Task: estimate the LDA result for neutral antisite germanium on the selenium sublattice (GeSe) in ordered GeS₀.₅Se₀.₅ (R3m, #160) (28 atoms per supercell, pure elements as reference).
Answer: defect formation energy 1.70 eV

Q: What does PBEsol give for the (100) surface of MgTa2O6 (P42/mnm) (9.5 Å film)?
A: The avg. NN distance rNN is 1.913 Å, the film thickness t from the outermost nuclear positions is 9.180 Å and the minimum nearest-neighbour distance is 1.802 Å.

Q: What does PBEsol give for the (100) facet of Li₄NiPdAs₄ (C2/m, #12) (film 6.3 angstroms in thickness)?
A: The E_vac − EF is 3.32 eV.

Task: estimate the r²SCAN result for the (100) facet of CaZnBiF (P4/nmm, #129) (film 8.4 angstroms in thickness).
Answer: CBM depth below vacuum 2.44 eV

Task: estimate the LDA result for TiSnS₄ (Imma, #74) (remark: doubtful: it includes the strain energy of another functional's geometry).
Answer: E_f -0.91 eV atom⁻¹

Task: estimate the PBE result for TiIrO₄ (Pmmm, #47).
Answer: density of states within about 0.4 eV of the Fermi energy 0.265 states/eV per atom

Q: What does PBE give for the (110) surface of Si2N2O (Cmc21) (18.9 Å film)?
A: The CBM depth below vacuum is 3.02 eV.

Q: What does LDA give for a sheet of 1T-HfS2 (P-3m1) (1 layer)?
A: The hole effective mass mh* harmonically averaged over directions is 0.235 m_0.

Q: What does PBE+D3(BJ) give for ordered InSe₀.₅S₀.₅ (R3m, #160)?
A: The E_f is -0.54 eV atom⁻¹.

Task: estimate the PBEsol result for the (112̄0) facet of ordered SnSi₁.₅Ge₀.₅C₂ (R3m, #160) (film 6.8 angstroms in thickness).
Answer: avg. NN distance rNN 1.980 Å, film thickness t from the outermost nuclear positions 6.692 Å and minimum nearest-neighbour distance 1.800 Å

Q: What does optB88-vdW give for HfZrCl8 (P2) (remark: doubtful)?
A: The hole effective mass mh* harmonically averaged over directions is 1.797 m_0.

In experiments on BiSb (R-3m), the density is 8.392 g/cm³ (284.15 K, specific gravity of Bi-Sb alloy).
Task: estimate the PBEsol result for bismuth antimonide (Pm3̄m, #221).
Answer: ρ_calc 9.769 g/cc, avg. NN distance rNN 3.318 Å, mean separation ⟨d⟩ between antimony and its 8 closest neighbors 3.318 Å and mean separation ⟨d⟩ between bismuth and its 8 closest neighbors 3.318 Å

Task: estimate the r²SCAN result for an atomically thin sheet of ordered InTe₀.₅S₀.₅ (remark: doubtful).
Answer: E_vac − E_VBM 5.97 eV

Task: estimate the PET-OMAD-S (machine-learned potential) result for ordered In₀.₇₅Ga₀.₂₅N (Pm, #6).
Answer: mean atomic volume 14.4 Å³ per atom

Q: What does HSE06 give for ordered Hf₀.₂₅Ti₀.₇₅O₂ (P2, #3)?
A: The computed width of the largest electronic gap close to EF is 4.203 eV and the computed occupied-unoccupied gap is 4.203 eV.

Q: What does PBE+D2 give for the (001) facet of GaAl₂ (I4/mmm, #139) (film 5.9 angstroms in thickness) (remark: doubtful: it includes the strain energy of another functional's geometry)?
A: The specific surface energy is 1.24 J/m^2.

Q: What does PBEsol give for the (100) facet of ordered Si₀.₅Ge₀.₅ (I4̄m2, #119) (7.9 Å film with H-terminated surfaces)?
A: The E_vac − E_VBM is 4.53 eV.

Task: estimate the PBEsol result for Sr2Pb2ZrSnTi2O12 (I4mm).
Answer: E_f -2.64 eV atom⁻¹

Task: estimate the PW91 result for Ta3Nb3C2N4 (Pm).
Answer: density of states within about 0.4 eV of the Fermi energy 0.249 states/eV per atom

Q: What does PBEsol give for ordered In₀.₂₅Al₀.₇₅As (Cc, #9) (remark: doubtful)?
A: The electron effective mass is 0.08 m_0.

Task: estimate the PBEsol result for a neutral missing antimony atom (VSb) (site 4 of 4) in B₄AlNSb₄ (Cm, #8) (30 atoms per supercell, pure elements as reference).
Answer: defect formation energy 4.75 eV

Task: estimate the optB86b-vdW result for the (112̄0) facet of CsLuS₂ (R3̄m, #166) (film 7.9 angstroms in thickness).
Answer: computed band gap 2.28 eV

Task: estimate the PBEsol result for the (101̄0) facet of MoAl₅ (P6₃22, #182) (film 8.5 angstroms in thickness).
Answer: specific surface energy 2.11 J/m^2

Q: What does PBE+D3(BJ) give for Cl substituting for Se (site 1 of 3) in SnPtSSe3 (P3m1) (1 in 12)?
A: The substitutional energy is 0.33 eV.

Q: What does PBEsol give for Nb₄C₃N (Pm3̄m, #221) (remark: doubtful: it includes the strain energy of another functional's geometry)?
A: The formation energy referenced to the Fm3̄m phases of NbC and NbN is -18.06 meV atom⁻¹.

Q: What does PBEsol give for the (100) surface of KLaTi2O6 (I-42m) (8.2 Å film)?
A: The CBM depth below vacuum is 3.80 eV.

Q: What does LDA give for cuprostibite (dicopper antimonide)?
A: The density of states within about 0.2 eV of the Fermi energy is 0.309 states/eV per atom.

Q: What does PBE give for the (110) facet of CdCu₂ (I4/mmm, #139) (film 6.5 angstroms in thickness)?
A: The E_vac − EF is 4.43 eV.

In experiments on HfGe2 (Cmcm), the volume is 18.03 Å³/atom (diffraction).
Q: What does LDA give for ZrSi2-type hafnium digermanide?
A: The mean atomic volume is 17.0 Å³ per atom.

Task: estimate the SevenNet-0 (machine-learned potential) result for HfTiN (Cmmm).
Answer: mean atomic volume 14.0 Å³ per atom

Q: What does PBEsol give for Mg₂Zn₄S₃Te₃ (Cm, #8)?
A: The mean atomic volume is 24.7 Å³ per atom.

Q: What does PBE give for β-germanium nitride (P6₃/m, #176)?
A: The computed band gap is 1.87 eV.